First-principles data

When orthorhombic TiCaH5 (Imma, No. 74) is calculated with DFT-r2SCAN, the calculated density is 1.962 g/cm^3, the average nearest-neighbor distance is 1.893 Å, the lattice parameter a is 6.576 Å, the lattice parameter b is 7.022 Å, the unit-cell parameter c is 6.817 Å and the average H-site bond length (first coordination sphere) is 1.832 Å. We ran HSE06+D3(BJ) on trigonal Sn3TiSSe7 (P3m1, No. 156) (at p = 3 GPa) and found that its calculated band gap is 0.35 eV. When IrNi5 (C2/m) is calculated with DFT-r2SCAN, the density of electronic states g(E) within roughly 0.2 eV on either side of the Fermi level is 1.139 states/eV per atom, the spin polarization near the Fermi level is -66.27 % and the largest atomic spin magnetic moment is 0.862 Bohr magnetons. When tetragonal Mg3Co2Mn (P4/mmm, No. 123) (lattice parameters set to MnCo2Tl3 values) is calculated with DFT-HSE06, the calculated band gap is 0.00 eV. When rhombohedral GaCo2La2 (R-3m, No. 166) is calculated with DFT-r2SCAN, the volume per atom is 25.6 Å^3/atom. We ran DFT-PBEsol on Cu3AuAg2Zn8 (Pm) (remark: doubtful: the cell's symmetry or starting geometry may have kept it from a lower structure) and found that its density of electronic states g(E) within roughly 0.4 eV on either side of the Fermi level is 0.238 states/eV per atom. We ran DFT-PBEsol on monoclinic Zn2CaCs2S4 (C2/m, No. 12) and found that its electron effective mass m* is 0.28 m0. We ran DFT-HSE06 on monoclinic MnCa2SbO6 (C2/m, No. 12) (+3.6% [001]/[010] shear strain) (remark: not the ground state) and found that its electron effective mass m* is 1.46 m0. We ran r²SCAN+D3(BJ) on C6H22Br4N2Sn (P-1) and found that its electron effective mass m* is 0.97 m0. When Hf4Al3 (P6/mmm) (+1.5% biaxial strain in the (0001) plane) is calculated with DFT-PBEsol, the density of electronic states g(E) within roughly 0.2 eV on either side of the Fermi level is 0.419 states/eV per atom, the E(ε) − E(0) is 7.094 meV per atom and the direction-averaged in-plane stress σip (positive for tension) is 3.965 GPa. When TiWO5 (Pmc21) (-0.75% uniaxial strain along [100]) is calculated with DFT-PBEsol, the d_max from O to its first coordination shell is 1.878 Å and the average strain perpendicular to the loading direction is 0.131 %. As measured, CO2 (Pa-3) has a volume of 14.82 Å³/atom (150 K, diffraction). We ran SCAN+rVV10 on orthorhombic CO2 (carbon dioxide) (Pbcn, No. 60) and found that its volume per atom is 13.2 Å^3/atom. When trigonal PtSn2VSe8 (P3m1, No. 156) is calculated with DFT (LDA), the net magnetization is 0.10 Bohr magnetons per atom. We ran DFT-r2SCAN on monoclinic Bi2RuO6 (C2/m, No. 12) (under biaxial strain of -1.6% in the (100) plane) and found that its lattice parameter a is 16.21 Å, its lattice parameter b is 3.725 Å, its unit-cell parameter c is 7.927 Å, its calculated density is 8.703 g/cm^3, its average nearest-neighbor distance is 2.041 Å and its smallest first-neighbour distance of bismuth is 2.275 Å. We ran DFT-PBEsol on monoclinic Ni2Se3 (P2_1/m, No. 11) (lattice parameters set to Ti2Se3 values) and found that its density of electronic states g(E) within roughly 0.2 eV on either side of the Fermi level is 0.801 states/eV per atom. When hexagonal ordered Hf2Te0.5S0.5 (P-6m2, No. 187) (P-6m2 atomic arrangement with 50% mixed pairs) is calculated with PET-OMAD-S (machine-learned potential), the Debye characteristic temperature from elastic data is 284.5 K. We ran AM05 on trigonal Cu4AgS4 (P-3m1, No. 164) and found that its calculated band gap is 0.00 eV. When rhombohedral AlMnSc2O6 (R3, No. 146) is calculated with DFT-r2SCAN, the calculated density is 4.293 g/cm^3, the average nearest-neighbor distance is 1.955 Å, the lattice parameter a is 5.143 Å, the unit-cell parameter c is 13.57 Å and the average distance from the Mn site to its 6 nearest neighbors is 2.031 Å. When tetragonal Nb2Hf3C3N2 (I4/mmm, No. 139) is calculated with DFT-HSE06, the volume per atom is 11.6 Å^3/atom. We ran TM on tetragonal Au8Hf (I4/mmm, No. 139) and found that its density of electronic states g(E) within roughly 0.2 eV on either side of the Fermi level is 0.478 states/eV per atom. We ran PBEsol+DMFT on trigonal Zr2WNbS8 (P3m1, No. 156) (at p = 1.5 GPa) and found that its largest long-lived d-shell local moment in the paramagnetic state is 0.269 Bohr magnetons, its instantaneous d-shell moment (maximum over sites) is 1.694 Bohr magnetons and its mass enhancement m*/m is 1.167. When orthorhombic RuHfGe (Ima2, No. 46) is calculated with DFT (LDA), the density of electronic states g(E) within roughly 0.4 eV on either side of the Fermi level is 0.393 states/eV per atom. When tetragonal Al3Ni4W (I4/mmm, No. 139) (+1% [001] uniaxial strain) is calculated with DFT-r2SCAN, the lattice parameter a is 4.167 Å, the unit-cell parameter c is 11.37 Å, the calculated density is 8.403 g/cm^3, the average nearest-neighbor distance is 2.510 Å, the smallest first-neighbour distance of aluminum is 2.499 Å and the d_max from Al to its first coordination shell is 2.946 Å. When Nb2Fe3Mo (R-3m) is calculated with SevenNet-0 (machine-learned potential), the volume per atom is 14.2 Å^3/atom.